Calculated properties

- TiOBr (space group Pmmn): revPBE spin moment per Ti atom 0.06 Bohr magnetons
- gray tin (tin): vdW-DF2 volume per atom 40.6 Å³ per atom; vs measured: volume = 34.19 Å³/atom (diffraction)